DFT results

* H<sub>2</sub>FeO<sub>2</sub>, 2D form, -1% in-plane biaxial strain: PBEsol magnetization M 0.80 μB/atom
* Cr2AlAs [P21]: PBEsol magnetization M 0.23 μB/atom
* Hg5Se4Te [I-4m2], +1% uniaxial strain along [001]: PBEsol lowest zone-centre optic mode frequency (negative when imaginary) 15.24 cm⁻¹
* HfTi<sub>2</sub>CN<sub>2</sub> [I4/mmm]: PBEsol electronic DOS g(E<sub>F</sub>) 0.385 states/eV per atom
* rocksalt strontia [Fm-3m]: MACE-MPA-0 (machine-learned potential) longitudinal sound velocity v<sub>l</sub> (polycrystalline) 5.742 km s⁻¹, polycrystalline transverse sound velocity 3.397 km s⁻¹, Debye temperature from elastic constants 431.1 K; vs measured: longitudinal speed of sound 5.817 km/s (rock salt, single crystal, 298 K, Hill average from single-crystal constants, ultrasonic pulse), transverse speed of sound 3.435 km/s (rock salt, single crystal, 298 K, Hill average from single-crystal constants, ultrasonic pulse), Debye temperature 438.5 K (rock salt, 296 K, from elastic constants, Hill average of single-crystal elastic constants, ultrasonic pulse)
* 14H-silicon carbide [P3m1], (10-10) in-plane biaxial strain of +1%: PBE mean atomic volume 10.7 Å³ per atom; vs measured: unstrained SiC (P3m1): volume 10.35 Å³/atom (diffraction)
* MnGeO<sub>4</sub> [Cmmm], (001) in-plane biaxial strain of +1%: PET-OMat-S (machine-learned potential) elastic strain energy 2.111 meV per atom, half-trace of the in-plane stress tensor (compression negative) 3.393 GPa
* PbZrBa<sub>2</sub>O<sub>6</sub> [P4/mmm], ordered P4/mmm structure with 67% unlike-atom pairs: HSE06@PBE computed band gap 2.49 eV
* sulvanite-type copper tantalum selenide, uniaxially strained by -1.5% along [111], zero transverse strain: PET-OMat-S (machine-learned potential) elastic strain energy 0.872 meV per atom, axial stress under uniaxial loading (tensile positive) -0.821 GPa
* Sn<sub>2</sub>CdMgAs<sub>4</sub> [I-4], in the MgCdSn<sub>2</sub>P<sub>4</sub> lattice: PBEsol average nearest-neighbor distance 2.514 Å, mean As-site bond distance (CN = 4) 2.531 Å
* InGa2N3 [Cm], Cm order with 44% unlike pairs: optB88-vdW computed band gap 0.71 eV
* LaYCuO4 [Aem2], +2.4% biaxial strain in the (010) plane, other dimensions held: PBE density of states within about 0.4 eV of the Fermi energy 0.159 states/eV per atom, elastic strain energy 12.78 meV per atom, half-trace of the in-plane stress tensor (compression negative) 6.393 GPa
* ThCr2Si2-type Ni<sub>2</sub>BaAs<sub>2</sub>: RPBE density of states within about 0.2 eV of the Fermi energy 0.776 states/eV per atom
* Al<sub>2</sub>GaYN<sub>4</sub> [C2/m], -0.5% [100] uniaxial strain: PET-MAD-S 1.6 (machine-learned potential) elastic strain energy 0.320 meV per atom, axial stress under uniaxial loading (tensile positive) -2.015 GPa
* SnGe<sub>4</sub>SiN<sub>8</sub> [Pm], -1.6% [100] uniaxial strain: PBEsol maximum distance from Ge to its first-shell neighbors 1.893 Å, mean transverse normal strain 0.421 %
* Au<sub>3</sub>Co<sub>2</sub>Fe<sub>2</sub> [I4mm]: LDA computed band gap 0.00 eV
* σ-nickel diphosphate [P2<sub>1</sub>/c]: PBE (remark: not the ground state) magnetization M 0.36 μB/atom
* InYF<sub>6</sub> [P4/mmm]: PBEsol computed band gap 4.38 eV
* MoTiN<sub>2</sub> [P-6m2]: revPBE density of states within about 0.2 eV of the Fermi energy 0.338 states/eV per atom, average Fermi velocity 2.083 10⁵ m/s
* SnGe<sub>2</sub>Se<sub>2</sub>Te [P-3m1]: SevenNet-l3i5 (machine-learned potential) second-order elastic constant C<sub>44</sub> 45.60 GPa, Hill-averaged Poisson ratio 0.258, longitudinal sound velocity v<sub>l</sub> (polycrystalline) 3.924 km s⁻¹, polycrystalline transverse sound velocity 2.243 km s⁻¹, Debye temperature from elastic constants 250.5 K
* FeRuY<sub>2</sub>Si<sub>2</sub> [P-4m2]: PET-OMat-S (machine-learned potential) second-order elastic constant C<sub>44</sub> 41.35 GPa
* Zn<sub>2</sub>HgCdTe<sub>4</sub> [R3m]: PET-OMAD-S (machine-learned potential) formation enthalpy -0.31 eV atom⁻¹
* NiPtMnFe<sub>3</sub> [P4mm], -2.25% equibiaxial strain in (001), other strain components zero: PBEsol (remark: doubtful) magnetization M 0.97 μB/atom
* Cd<sub>2</sub>SeTe [P3m1]: PBEsol+D3 mean atomic volume 29.9 Å³ per atom
* Ge<sub>2</sub>Ga<sub>2</sub>Te<sub>5</sub> [Cm]: PET-OMat-S (machine-learned potential) mean atomic volume 29.3 Å³ per atom
* Sc2Ni3Ge5 [Ibam]: PBE a-axis length 9.618 Å, lattice constant b 11.33 Å, length of lattice vector c 5.790 Å
* AsSbSTe<sub>2</sub>, 2D form, +0.8% in-plane biaxial strain: r2SCAN+D3(BJ) (remark: doubtful) ionization energy 5.90 eV
* Zn<sub>3</sub>Cd<sub>2</sub>Mg<sub>3</sub>S<sub>8</sub> [Cmm2]: r2SCAN density 3.531 g/cm³, average nearest-neighbor distance 2.402 Å, a-axis length 7.923 Å, lattice constant b 7.924 Å, length of lattice vector c 11.24 Å, mean S-site bond distance (CN = 4) 2.431 Å
* WMoSe<sub>4</sub>, 2D form: HSE06@PBE computed lowest direct band-gap energy E<sub>dir</sub> 2.134 eV
* HfTi5N6 [C2/m], +1.6% uniaxial strain along [100]: AM05 density of states within about 0.4 eV of the Fermi energy 0.396 states/eV per atom
* InSbSeTe2, sheet: r2SCAN (remark: doubtful) EA 4.87 eV
* InCsSeTe [Fmmm]: PET-OMAD-S (machine-learned potential) formation enthalpy -0.80 eV atom⁻¹